CdHgC4N4Se4 (I-4): theory against experiment

Lattice constant a. Calculations give 11.78 Å with r²SCAN. Experiment gives 11.658 Å (X-ray diffraction) and 11.649 Å (291 K, diffraction).

Volume. Calculations give 22.95 Å³/atom with r²SCAN, 25.62 Å³/atom with MACE-MPA-0 (machine-learned potential) and 23.3 Å³/atom with PBEsol. Measurements give 21.87 Å³/atom (291 K, diffraction).